How well do first-principles methods describe YVO2(SeO3)2 (Aem2)?

Volume: calculated: PBE+U 13.55 Å³/atom; HSE06+D3 12.5 Å³/atom; r²SCAN 12.88 Å³/atom; r2SCAN+rVV10 12.55 Å³/atom | measured: 12.89 Å³/atom (298 K, diffraction)
Band gap: calculated: r2SCAN+rVV10 1.44 eV; r²SCAN 1.47 eV; HSE06+D3 2.71 eV; HSE 2.54 eV | measured: 2.7 eV (powder, UV-vis diffuse reflectance)